DFT results

SnGeO4(110) surface in #109, 9.4 Å film / GGA-PBE / electron affinity χ 6.44 eV
CoNiSi4 in #59, neutral cobalt on the nickel site (Co_Ni), 24-atom cell / GGA-PBEsol / electronic density of states near the Fermi level (within about 0.4 eV) 0.229 states/eV per atom
rock-salt hafnium mononitride in #225, neutral missing hafnium atom (v_Hf), 32-atom cell / GGA-PBE / avg. 1NN radial relaxation around the defect (+ outward, − inward) 0.054 Å / greatest distance moved by any host atom 0.054 Å
VCo2NiSi2 in #11 / GGA-PBE (remark: doubtful: it includes the strain energy of another functional's geometry) / formation energy -0.48 eV per atom
InCu3O2 in #166 / GGA-PBE (remark: doubtful) / formation energy -0.46 eV per atom
TiNbB2 in #38, neutral boron self-interstitial (B_i), 28-atom cell, from the pure elements / LAK (remark: doubtful: it includes the strain energy of another functional's geometry) / energy of formation 2.78 eV
CdHgSe2 in #156 / GGA-PBE / average volume per atom 30.4 Å³ per atom
Y2MgSe4 in Fd-3m / GGA-PBEsol / formation energy -1.70 eV per atom
platinum(IV) sulfide (PtS2) in #164, two-dimensional structure, 1 layer / HSE03 / calculated Eg^dir 2.627 eV
D022 niobium trialuminide in #139 / DFT-LDA / electronic density of states near the Fermi level (within about 0.4 eV) 0.149 states/eV per atom
Au3AgIn(11-20) surface in #156, 6.9 Å film / GGA-PBEsol / electronic density of states near the Fermi level (within about 0.2 eV) 0.403 states/eV per atom
HfZrZn2(110) surface in #99, 8.7 Å film / PW91 (remark: doubtful: it includes the strain energy of another functional's geometry) / surface formation energy 1.44 J/m2
MgZn2O3 in #156, neutral missing oxygen atom (v_O) (site 1 of 6), 36-atom cell / GGA-PBEsol / calculated maximum gap around the Fermi energy 0.750 eV / calculated energy gap between occupied and unoccupied states 0.750 eV; vs measured: MgZn2O3 (alloy, P63mc): band gap = 3.99 eV (film, optical transmission)
Mo2SSe3 in #156, substitutional arsenic on the sulfur site (As_S), 1 in 4 / PET-OMAD-S (machine-learned potential) (remark: doubtful: it includes the strain energy of another functional's geometry) / ΔE_sub 1.54 eV
CoNi3Si8 in #47, substitutional antimony on the silicon site (Sb_Si) (next to 1 Co and 3 Ni), 1 in 16 / PET-OMAD-S (machine-learned potential) / ΔE_sub 1.98 eV
body-centered tetragonal lithium nitridoborate, neutral missing boron atom (v_B), 24-atom cell / PBE0 / calculated energy gap between occupied and unoccupied states 2.525 eV / total spin magnetic moment of the cell 1 μB / largest atomic spin magnetic moment 0.339 μB
MoSSe in P63mc / HSE06@PBE / calculated energy gap 1.11 eV; vs measured: MoSSe (P3m1): band gap = 1.96 eV (film, 1 layer, 13 K, scanning tunnelling spectroscopy)
BeZn3S4 in #160, neutral missing zinc atom (v_Zn) (site 2 of 3), 32-atom cell / r²SCAN / avg. 1NN radial relaxation around the defect (+ outward, − inward) -0.071 Å / greatest distance moved by any host atom 0.083 Å
L10 NiPt(110) surface, 5.8 Å film / SevenNet-l3i5 (machine-learned potential) / surface formation energy 1.95 J/m2
Sn2PtS3Se3 in #8, two-dimensional structure, 2 layers / r²SCAN+rVV10 / mean distance to the closest neighbouring atom 2.518 Å / vertical distance between the top and bottom atoms 9.137 Å / mean interlayer distance 5.940 Å
Ta2PdS6 in #12, two-dimensional structure, 2 layers / DFT-LDA / cleavage energy Ecl 0.32 J/m2
Hf3Ti2N5 in #12, substitutional phosphorus on the nitrogen site (P_N) (site 1 of 3), 1 in 15 / GGA-PBE / electronic density of states near the Fermi level (within about 0.4 eV) 0.393 states/eV per atom
CuSiO3 in Pmma, sheet, 2 layers / PBE+D3(BJ) (remark: not the ground state) / largest atomic spin magnetic moment 0.652 μB
NbWMo2S8 in #25 / PBE+D3(BJ) (remark: doubtful) / electronic density of states near the Fermi level (within about 0.4 eV) 0.232 states/eV per atom